{"formula": "Th2Sc", "sg": "I4/mmm", "xc": "DFT (PBEsol)", "heat of formation [eV atom⁻¹]": 0.05}
{"formula": "monoclinic rubidium germanium chloride", "sg": "P2_1/m", "xc": "r2SCAN+rVV10", "heat of formation [eV atom⁻¹]": -1.56}
{"formula": "trigonal RbGa(SeO4)2", "sg": "P321", "xc": "r2SCAN meta-GGA", "heat of formation [eV atom⁻¹]": -1.17}
{"formula": "cubic Mg4Ir7As6", "sg": "Im-3m", "xc": "r2SCAN meta-GGA", "heat of formation [eV atom⁻¹]": -0.50}
{"formula": "monoclinic V3H", "sg": "C2/m", "xc": "r2SCAN meta-GGA", "heat of formation [eV atom⁻¹]": -0.10}
{"formula": "trigonal Sn2(BF4)Cl3", "sg": "P31m", "xc": "r2SCAN+rVV10", "heat of formation [eV atom⁻¹]": -2.13}
{"formula": "tetragonal TlICl", "sg": "P4/nmm", "xc": "r2SCAN+rVV10", "heat of formation [eV atom⁻¹]": -0.75}
{"formula": "monoclinic Tl2(OH)Br", "sg": "P2_1/m", "xc": "r2SCAN+rVV10", "heat of formation [eV atom⁻¹]": -0.90}
{"formula": "tetragonal Tl4BaI6", "sg": "P4/mnc", "xc": "r2SCAN+rVV10", "heat of formation [eV atom⁻¹]": -1.03}
{"formula": "trigonal In5N3", "sg": "P3m1", "xc": "r2SCAN+rVV10", "heat of formation [eV atom⁻¹]": -0.07}
{"formula": "rhombohedral lithium monoboride", "sg": "R-3m", "xc": "r2SCAN meta-GGA", "heat of formation [eV atom⁻¹]": -0.20}
{"formula": "KLiZn2As2", "sg": "P-3m1", "xc": "r2SCAN meta-GGA", "heat of formation [eV atom⁻¹]": -0.58}
{"formula": "rhombohedral cesium hexafluoroantimonate", "sg": "R-3", "xc": "r2SCAN meta-GGA", "heat of formation [eV atom⁻¹]": -2.80}
{"formula": "rock-salt tin arsenide", "xc": "r2SCAN+rVV10", "heat of formation [eV atom⁻¹]": -0.09}
{"formula": "trigonal Sc2CF2", "sg": "P-3m1", "xc": "r2SCAN+D4", "heat of formation [eV atom⁻¹]": -2.73}
{"formula": "tetragonal Mg8SiTe", "sg": "P4mm", "xc": "r2SCAN meta-GGA", "heat of formation [eV atom⁻¹]": -0.02}
{"formula": "SrAg2Tl", "sg": "Pmma", "xc": "r2SCAN meta-GGA", "heat of formation [eV atom⁻¹]": -0.27}
{"formula": "rock-salt lead telluride", "xc": "r2SCAN+rVV10", "heat of formation [eV atom⁻¹]": -0.49, "experiment": "formation enthalpy = -70.6 kJ/mol, or -0.366 eV per atom (at 298 K)"}
{"formula": "orthorhombic NiHgIn4", "sg": "Cmmm", "xc": "DFT (PBEsol)", "heat of formation [eV atom⁻¹]": -0.05}
{"formula": "ZnNb2S4", "sg": "F-43m", "xc": "r2SCAN meta-GGA", "heat of formation [eV atom⁻¹]": -1.11}
{"formula": "orthorhombic CsI2F3", "sg": "Cmcm", "xc": "r2SCAN+rVV10", "heat of formation [eV atom⁻¹]": -1.61}
{"formula": "orthorhombic LiMgIr2", "sg": "Imm2", "xc": "r2SCAN meta-GGA", "heat of formation [eV atom⁻¹]": -0.25}
{"formula": "monoclinic LiAuSe2", "sg": "C2/c", "xc": "r2SCAN+rVV10", "heat of formation [eV atom⁻¹]": -0.49}
{"formula": "tetragonal MgHfNi2Bi2", "sg": "P-4m2", "xc": "r2SCAN+rVV10", "heat of formation [eV atom⁻¹]": -0.36}